Computed values

PBE+D3(BJ) run on GaSbS3 (C2/m) (remark: doubtful) finished: hole effective mass mh* harmonically averaged over directions = 0.703 m₀
DFT-r2SCAN run on rock salt SnTe finished: cell volume per atom = 32.1 A^3/atom [expt.: volume 31.11 Å³/atom (diffraction)]
GLLB-SC run on BaAg2SnS4 (I222), +6.75% shear strain between [100] and [010] finished: hole effective mass mh* harmonically averaged over directions = 0.525 m₀
DFT-PBE run on FeMn2Ge (Ama2), under uniaxial strain of -4.5% in the [001] direction, other dimensions fixed (remark: doubtful) finished: strain energy = 28.28 meV/atom
DFT-PBEsol run on zinc blende CdTe, (111) in-plane biaxial strain of +1% finished: lattice parameter along the a axis = 6.496 Å, D_calc = 5.818 g/cm^3, average distance from each atom to its closest neighbor = 2.806 Å, shortest Te nearest-neighbour distance = 2.806 Å, longest Te bond length in the first coordination shell = 2.815 Å, perpendicular strain ε⊥ along the (111) normal = -0.818 % [expt.: unstrained CdTe (cubic, F-43m): a = 6.477 Å, density 5.86 g/cm³]
DFT-PBE run on orthorhombic NiGe, (001) in-plane biaxial strain of -0.8% finished: density of electronic states g(E) within roughly 0.2 eV on either side of the Fermi level = 0.298 states/eV per atom, strain energy = 1.455 meV/atom, mean biaxial stress (tension positive) = -1.860 GPa
DFT-PBEsol run on Sn2AuCu2Pd (I4mm) finished: formation energy = -0.21 eV atom⁻¹
DFT-PBE run on perovskite CdCsF3, +2.4% strain applied along the [001] axis finished: cell volume per atom = 19.1 A^3/atom